DFT results

- ordered SnS1.2Se0.8 (#8): DD-r2SCANH theoretical widest gap near the Fermi level 1.763 eV, theoretical gap between filled and empty levels 1.763 eV [lab value: SnS1.2Se0.8 (alloy, P-3m1): band gap 1.71 eV (300 K, piezoreflectance)]
- In3Ga2Al3As8 (Cm): RS-DDH theoretical widest gap near the Fermi level 1.111 eV, theoretical gap between filled and empty levels 1.111 eV
- ordered InTe0.5Se0.5 (#8): HSE06+D3(BJ) theoretical widest gap near the Fermi level 1.214 eV, theoretical gap between filled and empty levels 1.214 eV
- Cu3NbSeTe3 (R3m), P substituting for Se, 1 in 4: HSE06 theoretical widest gap near the Fermi level 1.515 eV, theoretical gap between filled and empty levels 0.000 eV